With GW (G₀W₀@r²SCAN), we obtain for Cs2CaCdI6 in P-3m1 a calculated electronic band gap of 4.41 eV.
With DFT (r2SCAN), we obtain for the Hf6N5(110) surface in C2/m (9.1 Å slab) a calculated electronic band gap of 0.00 eV.
As measured, bulk PbS (Fm-3m) has a band gap of 0.41 eV (powder, diffuse reflectance). Calculations on the lead sulfide(11-20) surface in P63/mmc (6.1 Å slab) with revTPSS yield a calculated electronic band gap of 0.00 eV.
With BEEF-vdW, we obtain for Ti2TaFe in P4/mmm a calculated electronic band gap of 0.00 eV.
With N12-SX, we obtain for the PtGeS(100) surface in Pca21 (11.7 Å slab) a calculated electronic band gap of 0.45 eV.
Calculations on the (100) surface of Li5CuO4 in C2/m (6.7 Å film) with hybrid DFT (HSE06) yield a calculated electronic band gap of 2.39 eV.
Calculations on the (11-20) surface of Mg2Sc2Pt3 in R-3m (9.1 Å film) with DFT (LDA) yield a calculated electronic band gap of 0.00 eV.
Calculations on In2MnNiO6 in P21/c with PBEsol+U yield a calculated electronic band gap of 1.66 eV.
Calculations on the SrZnOTe(100) surface in Cmc21 (8.5 Å slab) with HISS yield a calculated electronic band gap of 3.55 eV.
With hybrid DFT (HSE06), we obtain for the (001) surface of Pd2AsTe in P21/c (8.6 Å film) a calculated electronic band gap of 0.00 eV.
Calculations on IrCoAl2 in P4/mmm with hybrid DFT (HSE06) yield a calculated electronic band gap of 0.00 eV.
When CdTe (P63mc) is measured, the band gap is 1.47 eV (film, UV-Vis absorption). Calculations on wurtzite cadmium telluride in P63mc with DFT (LDA) yield a calculated electronic band gap of 0.73 eV.
In the lab, YVO3 (Pnma) shows an optical gap of 1.6 eV (at a low temperature, by spectroscopic ellipsometry, on a single crystal). Calculations on perovskite YVO3 in Pnma with hybrid DFT (HSE06) yield a calculated electronic band gap of 2.39 eV.
With mBEEF, we obtain for magnesium metavanadate in C2/m a calculated electronic band gap of 2.81 eV.
Calculations on the Mg2Pd3As2(010) surface in C2/m (9.2 Å slab) with hybrid DFT (HSE06) yield a calculated electronic band gap of 0.00 eV.
With hybrid DFT (HSE06), we obtain for CrIn2Se4 in Imma a calculated electronic band gap of 0.00 eV.
With PBEsol+SOC, we obtain for Mn2Pd3 in I4/mmm (remark: not the ground state) a calculated electronic band gap of 0.00 eV.
Measurements on CuAlSe2 (I-42d) find a band gap of 2.7 eV (chalcopyrite, direct). Calculations on chalcopyrite copper aluminum diselenide with evGW0@PBEsol yield a calculated electronic band gap of 2.08 eV.
With HSE06+D3(BJ), we obtain for HfPt4S2Se8 in Cm a calculated electronic band gap of 0.51 eV.
In experiments on PbI2 (P63mc), the optical gap is 2.58 eV (nanostructure, 3 layers, 3 nm, 4 K, exciton photoluminescence peak wavelength). Calculations on a sheet of 4H-PbI2 in P63mc (2 layers) with PBEsol+D3 yield a calculated electronic band gap of 2.41 eV.
Measurements on bulk RuAl2 (Fddd) find a band gap of 0.3 eV (polycrystal, 95% dense, Arrhenius fit of resistivity above 500 K). With HLE16, we obtain for the C54 RuAl2(100) surface (5.9 Å slab) a calculated electronic band gap of 0.00 eV.
With hybrid DFT (HSE06), we obtain for Pd3Cd in P63/mmc a calculated electronic band gap of 0.00 eV.
With DFT (r2SCAN), we obtain for the (100) surface of Pb3Sn2Se2Te3 in C2/m (6.4 Å film) a calculated electronic band gap of 0.33 eV.
Calculations on the Cd4MnS4Se(100) surface in I-4 (13.8 Å slab) with HISS yield a calculated electronic band gap of 2.09 eV.
With DFT-PBEsol, we obtain for Y5TaNbO12 in C2 a calculated electronic band gap of 0.00 eV.
Calculations on the WMoCr(11-20) surface in P3m1 (6.5 Å slab) with hybrid DFT (HSE06) yield a calculated electronic band gap of 0.00 eV.
Calculations on ordered BaMgSi0.5Ge0.5 in Pmc21 with hybrid DFT (HSE06) yield a calculated electronic band gap of 0.39 eV.
With DFT-PBEsol, we obtain for a (010) film of MgTiAu4 (about 9 Å thick ({001} on the underlying tetragonal axes)) a calculated electronic band gap of 0.00 eV.
As measured, bulk TiSi2 (C49, Cmcm) has a band gap of 0 eV (metallic, no gap). With hybrid DFT (HSE06), we obtain for the C49 titanium disilicide(110) surface (17.0 Å slab) a calculated electronic band gap of 0.00 eV.
With GW (G₀W₀@r²SCAN), we obtain for KCl2 in P-1 a calculated electronic band gap of 5.43 eV.
With HISS, we obtain for the Sr2ZrSnO6(010) surface in P21/c (5.8 Å slab) a calculated electronic band gap of 5.08 eV.
With DFT-PBEsol, we obtain for the Fe2PdNi(100) surface in I4/mmm (9.0 Å slab) a calculated electronic band gap of 0.00 eV.